First-principles data

| Compound | Space group | System | Method | Remark | Result | observed |
|---|---|---|---|---|---|---|
| SnGe4Si | P3m1 | (11-20) surface, 8.2 Å film, hydrogen-capped | GGA-PBEsol | - | CBM depth below vacuum 3.6 eV | - |
| GaAlS3 | C2/m, No. 12 | (001) face, 20.3 Å thin film | AM05 | doubtful: it includes the strain energy of another functional's geometry | surface energy γ 0.6 J/m² | - |
| rhombohedral Sb | - | - | r2SCAN+D3(BJ) | - | mean atomic volume 30 Å³ per atom | volume 30.14 Å³/atom (diffraction) |
| CuAu-ordered GaAlN2 | P-4m2 | - | HSE06@PBE | - | theoretical bandgap energy 4.0 eV | - |
| AlCu | R-3m, No. 166 | - | GGA-PBEsol | - | N(E) within ~0.4 eV of EF 0.323 states/eV per atom | - |
| LiSc2Ga2 | P4/mbm | - | rev-vdW-DF2 | - | N(E) within ~0.2 eV of EF 0.752 states/eV per atom | - |
| Sc2InGaO6 | R3 | neutral Sc interstitial, 40-atom cell | GGA-PBEsol | - | largest displacement magnitude among host-lattice atoms 0.657 Å | - |
| Rb2SbBr6 | Fm-3m | (111) surface, 6.1 Å film | GGA-PBEsol | - | N(E) within ~0.2 eV of EF 0.326 states/eV per atom | - |
| Pb5S4Se | Immm, No. 71 | - | AM05 | - | theoretical bandgap energy 0.5 eV | - |
| Cr3Si | Fm-3m, No. 225 | (110) face, 6.0 Å thin film | GGA-PBEsol | doubtful | N(E) within ~0.2 eV of EF 0.916 states/eV per atom; spin polarisation in the vicinity of the Fermi level 7.77 %; largest atomic spin magnetic moment 1.642 μ_B | - |
| Sn3SiO8 | Cmmm, No. 65 | V_O× defect (next to 3 Sn), simulation box of 24 atoms | HSE06@PBE | - | theoretical largest energy gap near the Fermi level 2.300 eV; theoretical HOMO-LUMO gap 2.300 eV | - |
| orthorhombic RuB2 | - | N_B defect, substituted fraction x = 1/16 | PET-OMAD-S (machine-learned potential) | - | energy of substitution 1.6 eV | - |
| ScAlO3 | R-3c, No. 167 | - | RPBE | - | hole conductivity effective mass (directional harmonic mean) 0.954 mₑ | - |
| CoAl | P63/mmc, No. 194 | (10-10) face, 7.0 Å thin film | GGA-PBE | doubtful: the cells may differ in a second way, such as a distortion that only some of them made, so their differences needn't come from the stated change | vacuum work function 4.4 eV | - |
| cubic perovskite SrSnO3 | - | - | r2SCAN0 | - | theoretical bandgap energy 4.3 eV | SrSnO3 (Pnma): optical gap 3.88 eV (298 K, direct allowed, undoped sample, UV-visible absorption) |
| NaFeAs | P4/nmm, No. 129 | (100) face, 9.8 Å thin film | GGA-PBEsol | doubtful: it includes the strain energy of another functional's geometry | surface energy γ 1.2 J/m² | - |
| MnSiSb2 | P3m1, No. 156 | (11-20) face, 4.0 Å thin film | vdW-DF2 | doubtful: it includes the strain energy of another functional's geometry | surface energy γ 0.5 J/m² | - |
| cubic GaP | - | (110) face, 3.9 Å thin film | PBEsol+SOC | - | ionization energy 5.7 eV | ionisation energy 5.98 eV (single crystal, (110) face, 1x1 surface) |
| LiFeO2 | I41/amd, No. 141 | (001) face, 4.1 Å thin film | GGA-PBEsol | - | N(E) within ~0.2 eV of EF 0.302 states/eV per atom; spin polarisation in the vicinity of the Fermi level -28.27 %; largest atomic spin magnetic moment 3.321 μ_B | - |
| Cu2NF | P-4m2 | - | r2SCAN+D3(BJ) | doubtful: it includes the strain energy of another functional's geometry | E_form -0.2 eV/atom | - |
| AlFe2Si | Fm-3m, No. 225 | (110) face, 7.9 Å thin film | LDA | doubtful: it includes the strain energy of another functional's geometry | surface energy γ 2.7 J/m² | - |
| Lu3ScAu4Sn4 | P-43m, No. 215 | - | r2SCAN+rVV10 | - | bulk modulus K 101 GPa | - |
| SiO2 | I41/amd, No. 141 | Ge_Si defect, substituted fraction x = 1/10 | PBE+D3 | doubtful: it includes the strain energy of another functional's geometry | energy of substitution 3.5 eV | - |
| NaAgSc2Te2Se2 | P4/mmm, No. 123 | - | GGA-PBEsol | - | E_form -1.0 eV/atom | - |